First-principles data

Experiment gives C5H5N3O (P-1) at ambient pressure a volume of 9.55 Å³/atom (10 K, diffraction).
Task: estimate the vdW-DF3-opt1 result for C5H5N3O [#2] (under 6 GPa).
Answer: atomic volume 7 Å3/atom

Task: estimate the r²SCAN+D3(BJ)-ATM result for Ti4N2O5 [I4cm].
Answer: atomic volume 10 Å3/atom

Task: estimate the PBEsol result for indium gold antimonide (In4AuSb5) [#166].
Answer: atomic volume 27 Å3/atom

Task: estimate the PET-OMat-S (machine-learned potential) result for Pb4SrTe5 [R-3m] (-1.6% biaxial strain in the (0001) plane).
Answer: atomic volume 36 Å3/atom